First-principles data

- monoclinic CdCu₃O₄ [Pm, monoclinic]: DFT-PBEsol minimum first-shell distance around O 1.858 Å, longest O bond length in the first coordination shell 2.170 Å
- SnSiO4 [Pnc2]: DFT-PBEsol static dielectric constant ε0 16.4
- TaPbS2 [P63/mmc]: PET-MAD-S 1.6 (machine-learned potential) enthalpy of formation -1.04 eV/atom
- rhombohedral Mg₂HgZn₂Te₅ [R3m, rhombohedral], R3m ordering, 12% unlike pairs: DFT-PBEsol calculated Eg 0.34 eV
- Mg3Be3Zn2S8 [C2/m], at 4 GPa: DFT-PBE calculated Eg (direct) 1.417 eV
- 15R-silicon carbide [R3m, rhombohedral], under biaxial strain of -0.75% in the (0001) plane: BLYP effective mass of electrons 0.37 m₀ [lab value: unstrained SiC (15R, R3m): electron mass = 1 m_e]
- tetragonal La2CoO4 [I4/mmm], spins ferromagnetic: DFT-PBE net magnetic moment μ 0.23 Bohr magnetons per atom
- monoclinic InSc₃O₆ [Pm, monoclinic], pressurized to 8 GPa: rev-vdW-DF2 calculated Eg (direct) 2.777 eV
- monoclinic AgCrAs₂O₇ [C2, monoclinic]: PBE+U lattice parameter along the a axis 7.078 Å, unit-cell parameter b 8.620 Å, lattice parameter c 4.788 Å, conventional unit-cell parameter β 101.4 °
- cubic LiMg₂Ag [Fm-3m, cubic], uniaxial strain ∥ [111]: +0.75%: DFT (r2SCAN) electronic DOS in a window of about ±0.2 eV centered on the Fermi energy 0.320 states/eV per atom, mean magnitude of the group velocity on the Fermi surface 10.98 10⁵ m/s, E(ε) − E(0) 0.223 meV per atom, applied uniaxial stress (σ > 0 for tension) 0.696 GPa
- hexagonal K₃Cr₂F₉ [P6₃/mmc, hexagonal]: PBE+U lattice parameter along the a axis 5.909 Å, lattice parameter c 14.81 Å
- NbRu [Cmmm]: DFT (r2SCAN) cell volume per atom 15.8 Å3/atom [lab value: NbRu (P4/mmm): volume = 15.88 Å³/atom (diffraction)]
- orthorhombic Ta₃CN₂ [Amm2, orthorhombic]: PET-OMat-S (machine-learned potential) enthalpy of formation -0.91 eV/atom
- orthorhombic AgNO₂ (silver nitrite) [Imm2, orthorhombic], uniaxial strain ∥ [100]: +2.4%: HSE06@PBE calculated Eg 2.86 eV
- NbTa3 [P2/m]: PET-OMAD-S (machine-learned potential) lowest Γ-point phonon frequency excluding acoustic modes (imaginary reported as negative) 71.67 1/cm
- orthorhombic CsSnI₂Br [Imma, orthorhombic], chemically ordered, Imma: SevenNet-0+D3(BJ) (machine-learned potential) enthalpy of formation -1.32 eV/atom
- trigonal MgHgZn₂S₄ [P3m1, trigonal], under biaxial strain of +1.2% in the (0001) plane: PET-OMat-S (machine-learned potential) E(ε) − E(0) 2.197 meV per atom, average in-plane stress (tensile positive) 1.256 GPa
- MoCo3GeSi3 [R3], at 2 GPa: DFT-PBEsol lattice parameter along the a axis 6.374 Å, lattice parameter c 8.113 Å, theoretical density 7.498 g cm⁻³, ⟨dNN⟩ 2.318 Å, minimum first-shell distance around Mo 2.424 Å, longest Mo bond length in the first coordination shell 2.836 Å
- hexagonal VReS₄ [P-6m2, hexagonal], under biaxial strain of +3% in the (0001) plane: PBE+D3(BJ) lattice parameter along the a axis 3.227 Å, lattice parameter c 11.35 Å, theoretical density 5.928 g cm⁻³, ⟨dNN⟩ 2.374 Å, minimum first-shell distance around Re 2.392 Å, longest Re bond length in the first coordination shell 2.392 Å
- monoclinic HfZrO₄ (HZO) [Pc, monoclinic], pressurized to 4 GPa: DFT-PBEsol lattice parameter along the a axis 5.051 Å, unit-cell parameter b 5.185 Å, lattice parameter c 5.191 Å, theoretical density 8.255 g cm⁻³, ⟨dNN⟩ 2.064 Å
- tetragonal MgNiPCl [I-4m2, tetragonal]: RPBE enthalpy of formation -0.44 eV/atom
- orthorhombic Ni₂GeSi [Pmc2₁, orthorhombic]: DFT-PBE longest Si bond length in the first coordination shell 2.777 Å
- Ga3NAs2 [Imm2]: DFT-PBEsol cell volume per atom 18.3 Å3/atom
- ZrNb2MoN4 [P2/m]: WC cell volume per atom 10.9 Å3/atom
- trigonal MgCdZnO₃ [P3m1, trigonal], uniaxial strain ∥ [0001]: +4.5%: revPBE+D3 cell volume per atom 14.0 Å3/atom
- rhombohedral ZnCdGeSiO₆ [R3, rhombohedral]: DFT-PBEsol enthalpy of formation -1.89 eV/atom
- rock-salt tin antimonide [Fm-3m, cubic], under biaxial strain of +1.6% in the (001) plane: SevenNet-l3i5 (machine-learned potential) (remark: without LO-TO splitting) maximum zone-center phonon frequency (no LO-TO splitting) 36 1/cm
- Ge3Si [P-3m1]: DFT-PBE enthalpy of formation 0.03 eV/atom
- β-Si3N4 [P63/m], started as P63: DFT (LDA) cell volume per atom 10.3 Å3/atom [lab value: volume = 10.39 Å³/atom (200 K, diffraction)]
- SnZrO3 [Pm-3m]: DFT-PBEsol enthalpy of formation -2.42 eV/atom
- rhombohedral InGaS₃ [R3c, rhombohedral], under biaxial strain of +1.5% in the (0001) plane: DFT-PBEsol (remark: without LO-TO splitting) maximum zone-center phonon frequency (no LO-TO splitting) 337 1/cm
- orthorhombic Sn₂STe [Pmmn, orthorhombic]: DFT-PBEsol theoretical density 6.025 g cm⁻³, ⟨dNN⟩ 2.910 Å, lattice parameter along the a axis 4.242 Å, unit-cell parameter b 6.079 Å, lattice parameter c 8.487 Å, ⟨d⟩ from the Sn site to its 6 NNs 3.017 Å